Computed values

formula	symmetry	theory	average volume per atom [Å³/atom]	measured
PdRhTe₂	P-3m1	BEEF-vdW	22	-
Mg3GaP3	P21/c	DFT-r2SCAN	22	-
AgSe	C2/m	r2SCAN+rVV10	21	-
K₂TiF₆	P6₃mc	DFT-r2SCAN	15	K2TiF6 (P-3m1): volume = 14.63 Å³/atom (diffraction)
RbCdAs	P6₃/mmc	DFT-r2SCAN	32	-
Li₂Ca₂Ta₃O₁₀	I4/mmm	DFT-r2SCAN	12	volume = 11.85 Å³/atom (diffraction)
MgIrSn	P4/nmm	DFT-r2SCAN	21	-
Li₂TeO₄	P2/c	DFT-r2SCAN	11	Li2TeO4 (P4122): volume = 10.82 Å³/atom (diffraction)
BaSrIr	F-43m	DFT-PBE	34	-
CaMg	Pm-3m	DFT-r2SCAN	31	-
LaIr	Pm-3m	DFT-PBE	23	-
CsCaAl5Ge3	P4mm	DFT-PBE	24	-
BaAg₂	Imma	DFT-PBEsol	27	volume = 28.16 Å³/atom (diffraction)
RhCu₆Au	Cmcm	DFT-r2SCAN	13	-
ZnSnV₂O₈	C2/m	DFT-r2SCAN	13	-
ScNi₄Al₈	I4/mmm	DFT-r2SCAN	14	-
4H-SiC	-	DFT-r2SCAN	10	SiC (27-layer polytype, R3m): volume = 10.34 Å³/atom (diffraction)
delta-WC	-	DFT-r2SCAN	10	volume = 10.38 Å³/atom (diffraction)
Ba₄CeO₆	R-3c	DFT-r2SCAN	19	-
PtHg	R-3m	r2SCAN+rVV10	18	PtHg (P4/mmm): volume = 16.88 Å³/atom (diffraction)
Sr₃Sn₄Se₇	P1	r2SCAN+rVV10	29	-
HfTi₂	P6/mmm	DFT-r2SCAN	19	-
Os2TaAl	Fm-3m	DFT-r2SCAN	15	-
HgZrTe2	P-3m1	r2SCAN+rVV10	32	-
Tl₃AsS₄	R3m	DFT-r2SCAN	27	Tl3AsS4 (Pnma): volume = 27.39 Å³/atom (diffraction)
LiLaSiSe₄	Ama2	r2SCAN+rVV10	25	-
NbNiB	Cmcm	DFT-r2SCAN	11	volume = 11.41 Å³/atom (diffraction)
CaThNi₄	P6/mmm	DFT-r2SCAN	18	-
CsNbB₂O₆	Pmn2₁	r2SCAN+rVV10	14	volume = 14.58 Å³/atom (diffraction)
Cd₃BeTe₄	P-4m2	DFT-r2SCAN	32	-
La₂O₂(SO₄)	C2/c	DFT-r2SCAN	14	-
Pb3ZnSnGe4O14	P1	DFT-r2SCAN	14	-